Task: estimate the r²SCAN result for FeB-type ThSi.
Answer: average volume per atom 24.4 Å³/atom
Measurements on it find a volume of 24.08 Å³/atom (diffraction).